Crystal & Symmetry & Case & Theory & Remark & Result & experiment \\
\hline
Cu$_{2}$ZnZrSe$_{4}$ & I$\bar{4}$2m, no. 121 & - & r2SCAN & - & D$_{calc}$ 5.385 g/cm3; nearest-neighbor distance averaged over all atoms 2.447 Å; a 5.742 Å; c 11.21 Å; average distance from the Zr site to its 4 nearest neighbors 2.560 Å & - \\
chromium(II) chloride & Pnn2, no. 34 & - & LDA & - & cell volume per atom 19.1 Å3/atom & CrCl2 (Pnnm): volume 22.88 Å³/atom (diffraction) \\
Cr$_{2}$SbTe$_{2}$ & P6$_{3}$/mmc, no. 194 & - & rev-vdW-DF2 & - & density of electronic states g(E) within roughly 0.2 eV on either side of the Fermi level 0.366 states/eV per atom; electron spin polarization in an energy window around E$_{F}$ 54.82 %; largest local magnetic moment (spin contribution) 2.809 μB & - \\
ZrTa$_{6}$C$_{7}$ & R$\bar{3}$m, no. 166 & - & PET-OMat-S (machine-learned potential) & - & cell volume per atom 11.4 Å3/atom & - \\
γ-nickel & - & - & PBE & - & cell volume per atom 10.9 Å3/atom & volume 10.94 Å³/atom (diffraction) \\
osbornite (titanium nitride) & - & at 6 GPa & PBE & - & cell volume per atom 9.4 Å3/atom & TiN (Fm-3m) at ambient pressure: volume 9.49 Å³/atom (diffraction) \\
B-gadolinium oxide & - & -3.6% biaxial strain in the (001) plane & PBEsol & - & net magnetization 2.80 Bohr magnetons per atom & - \\
Al$_{6}$N$_{2}$As$_{3}$Sb & P3m1, no. 156 & - & PET-MAD-S 1.6 (machine-learned potential) & without LO-TO splitting & highest optical phonon frequency at Γ 726 cm^-1 & - \\
HfSn$_{2}$S$_{5}$Se & - & two-dimensional crystal, +1.2% biaxial strain in its plane & PBE & - & electron affinity 5.56 eV & - \\
Zr$_{3}$Ge$_{3}$N$_{8}$ & Imm2, no. 44 & - & MACE-MPA-0+D3(BJ) (machine-learned potential) & without LO-TO splitting & highest optical phonon frequency at Γ 684 cm^-1 & - \\
NbWS$_{3}$Se & P3m1, no. 156 & +3% biaxial strain in the (0001) plane & GFN1-xTB (tight binding) & doubtful: it relaxed to a cell whose proportions differ from the given one's by over 8% & density of electronic states g(E) within roughly 0.2 eV on either side of the Fermi level 0.813 states/eV per atom; elastic strain energy 16.88 meV per atom; average of the two in-plane principal stresses (tension taken as positive) 4.932 GPa & - \\
Ti2TaVO8 & Pmm2 & +4.5% shear strain between [100] and [001] & PBE & - & net magnetization 0.13 Bohr magnetons per atom & - \\
InCuO & Cmme, no. 67 & - & PBEsol & doubtful & density of electronic states g(E) within roughly 0.2 eV on either side of the Fermi level 0.103 states/eV per atom & - \\
Cs$_{4}$SeS$_{4}$ & P$\bar{4}$3m, no. 215 & +1.5% biaxial strain in the (111) plane & HSE06@PBE & - & calculated band gap E$_{g}$ 1.98 eV & - \\
ScAlN$_{2}$ & P3m1, no. 156 & - & GW (G0W0@PBEsol) & - & calculated band gap E$_{g}$ 4.11 eV & - \\
Mn$_{2}$CoNi & Pmmm, no. 47 & - & PBE & - & cell volume per atom 11.2 Å3/atom & - \\
AuCu$_{3}$ & Pm$\bar{3}$m, no. 221 & on the lattice of AuAg3 & PBEsol & - & calculated band gap E$_{g}$ 0.00 eV & unstrained AuCu3 (Fm-3m): band gap 0 eV (a metal, no gap) \\
ZrTi2CoSi4 & Pm & - & PBEsol & - & density of electronic states g(E) within roughly 0.2 eV on either side of the Fermi level 0.597 states/eV per atom & - \\
cubic strontium zirconate & Pm$\bar{3}$m, no. 221 & - & PBEsol & - & cell volume per atom 14.1 Å3/atom & SrZrO3 (Pnma): volume 13.79 Å³/atom (diffraction) \\
Pb$_{4}$TeSe$_{3}$ & Pm$\bar{3}$m, no. 221 & -3.6% uniaxial strain along [111] & PET-MAD-S 1.6 (machine-learned potential) & - & cell volume per atom 30.8 Å3/atom & - \\
CuAlAs2P2 & C2 & -1.5% biaxial strain in the (001) plane & PBEsol & - & maximum first-shell As–neighbour separation r$_{max}$ 2.520 Å; ε$_{zz}$ (z normal to the (001) plane) 0.668 % & - \\
SiGe$_{7}$ & P$\bar{4}$3m, no. 215 & +0.8% biaxial strain in the (111) plane & LDA & - & calculated band gap E$_{g}$ 0.17 eV & - \\
ferroelectric lithium niobate & - & +2.4% biaxial strain in the (10-10) plane & PET-OMAD-S (machine-learned potential) & - & cell volume per atom 10.9 Å3/atom & unstrained LiNbO3 (R3c): volume 10.62 Å³/atom (diffraction) \\
LaYO3 & P3m1 & - & GW (G0W0@PBE) & - & calculated band gap E$_{g}$ 5.51 eV & - \\